Computed values

compound & space group & theory & formation energy [eV atom⁻¹] & experiment \\
\hline
Ni2Te3 & R-3m & r²SCAN+rVV10 & -0.2 & - \\
AuCs₃F₆ & C2/m & PBEsol & -2.1 & - \\
Ac₃Pt₅Si & P6̄2m & r2SCAN & -1.2 & - \\
CaEr2O4 & Pnma & r2SCAN & -3.7 & - \\
Cl₂Zr & P1̄ & r²SCAN+D4 & -1.9 & Cl2Zr (phase not stated): formation enthalpy -1.73 eV/atom (single crystal, 298.15 K) \\
Mo₂NaO₄ & C2/m & r²SCAN+rVV10 & -2.1 & - \\
NaCl-type NTb & - & PBE & -1.6 & formation enthalpy -350 kJ/mol (powder, 298 K, oxide melt solution calorimetry) \\
Re6BC3 & P-6m2 & r2SCAN & -0.1 & - \\
Fe₂₄K₁₂O₄₁ & P3̄m1 & r²SCAN+U & -1.7 & - \\
LiMnO₄Si & Imma & r2SCAN & -2.5 & - \\
CdGe₂Li₄Pt & R3m & r2SCAN & -0.5 & - \\
Mn₂NiO₆V & P1 & r²SCAN+rVV10 & -2.1 & - \\